Simulation summary

rock-salt VN, under 4 GPa by PBEsol → cell volume per atom 8.4 Å³ per atom; vs expt.: VN (Fm-3m) at ambient pressure: volume = 8.79 Å³/atom (diffraction)
CoIn2Si2 (C2/m) by r2SCAN → formation energy from the elements 0.10 eV/atom
Ti3MoSi4C8 (R3m), under 6 GPa by optB88-vdW → density of states within about 0.4 eV of the Fermi energy 0.235 states/eV per atom
MnNiGe (P63/mmc), ↑↑↓↓ by rVV10 → magnetization M 0.00 μB per atom
MoIr3Mn2 (C2/m) by PBEsol (remark: not the ground state) → lowest optical-branch frequency at the BZ center (negative for an imaginary mode) 100.7 1/cm
TaIrCoZn (F-43m) by MN12-SX → density of states within about 0.2 eV of the Fermi energy 0.198 states/eV per atom, spin polarization around the Fermi energy 99.75 %, largest on-site spin moment 1.571 μB
In2BiS4 (Imma) by PET-MAD-S 1.6 (machine-learned potential) (remark: doubtful: it relaxed to a cell whose proportions differ from the given one's by over 8%) → cell volume per atom 25.9 Å³ per atom
Cs2TlCl5 (I4mm) by LAK → electron effective mass m* 0.64 m0
Li3SbSe4 (I4/mmm) by r2SCAN → formation energy from the elements -0.77 eV/atom
CrCo5 (P-62m) by LDA (remark: doubtful: it includes the strain energy of another functional's geometry) → formation energy from the elements 0.06 eV/atom
B2 RhIn, +1% uniaxial strain parallel to [111] by r2SCAN → length of lattice vector a 3.214 angstrom, density 10.89 g/cm3, average nearest-neighbour interatomic distance 2.775 angstrom, minimum first-shell distance around Rh 2.775 angstrom, maximum first-shell Rh–neighbour separation r_max 2.807 angstrom, mean strain normal to the load axis -0.293 %; vs expt.: unstrained RhIn (CsCl type (B2), Pm-3m): a = 3.2 Å
InAl2C (R-3m) by r2SCAN → cell volume per atom 16.0 Å³ per atom